| crystal | symmetry | system | theory | remark | result | measured |
|---|---|---|---|---|---|---|
| KLaHfNbO$_{6}$ | F$\bar{4}$3m, no. 216 | at 2.5 GPa | AM05 | - | calculated electronic band gap 0.00 eV | - |
| ordered Mg$_{0.5}$Zn$_{0.5}$Se | P3m1, no. 156 | - | PBEsol | - | calculated E$_{g}$^dir 1.568 eV | - |
| rock-salt SrO | Fm$\bar{3}$m, no. 225 | at 8 GPa | WC | - | calculated E$_{g}$^dir 3.197 eV | SrO (NaCl type, Fm-3m) at ambient pressure: smallest direct gap 5.79 eV (single crystal, 2 K, direct gap at X point) |
| monoclinic Mo₃ReS₄Te₄ | Pm, monoclinic | - | PBEsol | - | DOS within ~0.4 eV of E$_{F}$ 0.350 states/eV per atom | - |
| BiSbSe$_{3}$ | - | sheet, uniaxially strained by +1% along a shortest lattice vector | LDA | - | calculated electronic band gap 0.64 eV | - |
| GaAlNP | P3m1, no. 156 | - | PBEsol | without LO-TO splitting | highest optical phonon frequency at Γ 545 cm⁻¹ | - |
| CuAlCr$_{4}$S$_{8}$ | F$\bar{4}$3m, no. 216 | biaxial ε$_{∥}$ = -1%, (111) plane | PBEsol | - | lattice constant a 9.780 Å; mass per unit volume 3.942 g/cc; mean nearest-neighbour distance 2.280 Å; shortest Al–X distance (X in the first shell) 2.262 Å; longest Al–X distance (X = first-shell neighbor) 2.272 Å; lattice strain Δd/d$_{0}$ of the (111) planes 0.841 % | unstrained CuAlCr4S8 (cubic breathing pyrochlore (A-site ordered spinel), F-43m): a = 9.903 Å (25 K, powder XRD) |
| ordered In$_{0.5}$Ga$_{1.5}$O$_{3}$ | R3, no. 146 | biaxial ε$_{∥}$ = +1.5%, (0001) plane | HSE06@PBE | - | calculated electronic band gap 3.80 eV | In0.5Ga1.5O3 (alloy): band gap 4.55 eV (PLD film) |
| trigonal YLuAl₂O₆ | P3̄m1, trigonal | - | r²SCAN | - | effective mass of electrons 0.40 m_0 | - |
| Ge2SiC | R3m | at 6 GPa | PBE | doubtful | longest C–X distance (X = first-shell neighbor) 2.046 Å | - |
| ZrRuN$_{2}$ | R$\bar{3}$m, no. 166 | - | PBE | - | cell volume per atom 10.7 Å³/atom | - |
| ZnMgFeH6 | F-43m | - | PBE | - | cell volume per atom 7.0 Å³/atom | - |
| Hf$_{3}$SiCN$_{3}$ | P4mm, no. 99 | - | rSCAN | - | DOS within ~0.2 eV of E$_{F}$ 0.235 states/eV per atom | - |
| ZrTiS$_{2}$Se$_{2}$ | Pm, no. 6 | biaxial ε$_{∥}$ = +2.4%, (100) plane | PBE+D3(BJ) | - | lattice constant a 5.713 Å; lattice parameter b 3.641 Å; cell length c 6.308 Å; mass per unit volume 4.571 g/cc; mean nearest-neighbour distance 2.510 Å; shortest Se–X distance (X in the first shell) 2.580 Å | - |
| ZnBi | Pbca, no. 61 | biaxial ε$_{∥}$ = +1.5%, (001) plane | LDA | - | cell volume per atom 26.0 Å³/atom | unstrained ZnBi (P63mc): volume 33.44 Å³/atom (diffraction) |
| ordered Mg$_{0.25}$Zn$_{0.75}$O | P3m1, no. 156 | biaxial ε$_{∥}$ = -2.25%, (10$\bar{1}$0) plane | PBE | - | cell volume per atom 12.1 Å³/atom | - |
| MnPtSn | P42/mmc | - | rev-vdW-DF2 | - | DOS within ~0.2 eV of E$_{F}$ 0.519 states/eV per atom; spin polarisation of the electronic states near the Fermi level -21.55 %; highest spin magnetic moment among all atomic sites 3.905 μB | MnPtSn (cubic half-Heusler, F-43m): ordered moment 3.52 μB (for Mn, 2 K, powder neutron diffraction) |
| Mn$_{6}$FeNi | Pm$\bar{3}$, no. 200 | - | SevenNet-l3i5 (machine-learned potential) | - | cell volume per atom 11.3 Å³/atom | - |
| KVH3 | Pm-3m | - | RPBE | - | total magnetic moment per atom 0.00 μ_B/atom | - |
| Na$_{2}$LiInF$_{6}$ | Fm$\bar{3}$m, no. 225 | - | HSE06@PBE | - | calculated E$_{g}$^dir 7.101 eV | - |
| Ga$_{4}$PAsSb$_{2}$ | R3m, no. 160 | - | PET-OMAD-S (machine-learned potential) | without LO-TO splitting | highest optical phonon frequency at Γ 337 cm⁻¹ | - |
| Co$_{3}$SeSn$_{2}$S | R3m, no. 160 | - | SevenNet-l3i5 (machine-learned potential) | - | lowest zone-center optical phonon frequency (negative if imaginary) 65.03 cm⁻¹ | - |
| BaNiSnTe$_{4}$ | I$\bar{4}$, no. 82 | - | PET-OMat-S (machine-learned potential) | - | lowest zone-center optical phonon frequency (negative if imaginary) -25.52 cm⁻¹ | - |
| PbVCSn | P3m1, no. 156 | at 12 GPa | PBE | - | lattice constant a 3.220 Å; cell length c 16.19 Å; mass per unit volume 8.880 g/cc; mean nearest-neighbour distance 2.279 Å; mean first-shell distance ⟨R⟩ for the Pb site 2.892 Å | - |